Simulation summary

r²SCAN gives tetragonal CN2Nb2V (space group I4/mmm, no. 139) a mean atomic volume of 10 Å³ per atom.

GGA-PBE gives tetragonal GeHf2 (space group I4/mcm, no. 140) (under 9 GPa) a mean atomic volume of 18 Å³ per atom.

GGA-PBEsol gives rhombohedral KLaTe2 (space group R-3m, no. 166) a mean atomic volume of 38 Å³ per atom. Measurements on it find a volume of 38.36 Å³/atom (diffraction).

GGA-PBEsol gives full-Heusler GeLiPd2 a mean atomic volume of 13 Å³ per atom.

GGA-PBEsol gives cubic Ir3Nb (space group Pm-3m, no. 221) a mean atomic volume of 15 Å³ per atom. Measurements on Ir3Nb (Pm-3m) find a volume of 14.72 Å³/atom (diffraction).

PET-MAD-S 1.6 (machine-learned potential) gives hexagonal AuGeLa (space group P63mc, no. 186) (+0.75% (0001) biaxial strain) (remark: doubtful) a mean atomic volume of 24 Å³ per atom. In the lab, unstrained AuGeLa (P63mc) shows a volume of 23.45 Å³/atom (diffraction).

GGA-PBE gives rock-salt CsCl (space group Fm-3m) a mean atomic volume of 45 Å³ per atom. When it is measured, the volume is 43.24 Å³/atom (diffraction).

optB88-vdW predicts that graphite (C) (space group P63/mmc) (-1.2% biaxial strain in the (0001) plane) has a mean atomic volume of 9 Å³ per atom. Experimentally, unstrained C (P63/mmc) has a volume of 8.82 Å³/atom (diffraction).

r²SCAN predicts that GaBNP (space group P3m1) (-3% biaxial strain in the (0001) plane) has a mean atomic volume of 11 Å³ per atom.

vdW-DF gives Al (space group Fm-3m) (+1% uniaxial strain along [001]) a mean atomic volume of 17 Å³ per atom. When unstrained Al (Fm-3m) is measured, the volume is 16.60 Å³/atom (diffraction).

PET-OMAD-S (machine-learned potential) predicts that monoclinic AsCa6I3P2 (space group C2/m, no. 12) has a mean atomic volume of 29 Å³ per atom.

GGA-PBE gives trigonal AlBP2 (space group P3m1, no. 156) a mean atomic volume of 16 Å³ per atom.

GGA-PBEsol predicts that tetragonal CdKP (space group P4/nmm, no. 129) has a mean atomic volume of 25 Å³ per atom.

GGA-PBEsol predicts that zinc-blende SiGe (space group F-43m) (-1% biaxial strain in the (001) plane) has a mean atomic volume of 21 Å³ per atom.

optB88-vdW predicts that half-Heusler GePdTi has a mean atomic volume of 18 Å³ per atom. Experimentally, GePdTi (P-62m) has a volume of 15.52 Å³/atom (293 K, diffraction).

GGA-PBE predicts that rhombohedral BrKO3 (space group R3m, no. 160) has a mean atomic volume of 19 Å³ per atom. In the lab, it shows a volume of 16.95 Å³/atom (diffraction).

PET-MAD-S 1.6 (machine-learned potential) gives Ti3AlC (space group Pm-3m) a mean atomic volume of 14 Å³ per atom.

revTPSS gives rutile tin(IV) oxide (space group P42/mnm, no. 136) (-1% (001) biaxial strain) a mean atomic volume of 12 Å³ per atom. In experiments on unstrained SnO2 (P42/mnm), the volume is 11.92 Å³/atom (diffraction).

BLYP gives B1 scandium monoantimonide (under 1.5 GPa) a mean atomic volume of 26 Å³ per atom. As measured, ScSb (Fm-3m) at ambient pressure has a volume of 25.14 Å³/atom (diffraction).

GGA-PBEsol gives hexagonal lanthanum monohydride (space group P63/mmc, no. 194) a mean atomic volume of 17 Å³ per atom.

GGA-PBEsol gives ScGaAl2N4 (space group P-42m) (+3.6% biaxial strain in the (001) plane) a mean atomic volume of 12 Å³ per atom.

PET-OMAD-S (machine-learned potential) gives trigonal CdSe2Zn (space group P3m1, no. 156) a mean atomic volume of 25 Å³ per atom.

MACE-MPA-0 (machine-learned potential) predicts that cubic Ca3NSb (space group Pm-3m, no. 221) (+2.4% [001] uniaxial strain) has a mean atomic volume of 23 Å³ per atom. Experiment gives unstrained Ca3NSb (Pm-3m) a volume of 22.87 Å³/atom (diffraction).

LDA gives orthorhombic O8Si3Sn (space group Immm, no. 71) a mean atomic volume of 9 Å³ per atom.